willemite-II silicon nitride (I-43d), neutral silicon vacancy defect, 28-atom cell; DFT (r2SCAN); average outward movement of the atoms coordinating the defect site: 0.132 Å; maximum host-atom displacement: 0.151 Å
magnesium oxide(110) slab, 17.9 Å film; DFT (LDA); valence band maximum below the vacuum level: 4.6 eV [experimental value: MgO (Fm-3m): ionisation energy 6.7 eV (MIES)]
Pd4ZnAl (Pmn21), (100) surface, 8.1 Å film; DFT-PBEsol; nearest-neighbor distance averaged over all atoms: 2.516 Å; distance between the top and bottom atomic planes of the slab: 6.273 Å; minimum interatomic distance: 2.468 Å
ordered K0.75Na0.25In0.5Al0.5 (P-4m2); DFT-PBEsol; near-Fermi-level density of states (DOS, window half-width ≈ 0.4 eV): 0.202 states/eV per atom; mixing energy relative to Na2InAl and K2InAl in the F-43m structure: 14.30 meV atom⁻¹
AlGa2P2As (P3m1), tellurium-on-arsenic substitution, 1 in 4; DFT (r2SCAN) (remark: doubtful: it includes the strain energy of another functional's geometry); ΔE_sub: 1.5 eV
ordered Cd0.75Zn0.25Se0.5Te0.5(010) slab (Cm), 8.9 Å film; rSCAN; valence band maximum below the vacuum level: 5.8 eV
Al10MoNb (R-3), neutral molybdenum-on-niobium antisite defect, 48-atom cell; DFT-PBEsol; near-Fermi-level density of states (DOS, window half-width ≈ 0.4 eV): 0.222 states/eV per atom
cubic antiperovskite Ca3NSb; PET-OMAD-S+D3(BJ) (machine-learned potential); average volume per atom: 21 Å^3/atom [experimental value: volume 22.87 Å³/atom (diffraction)]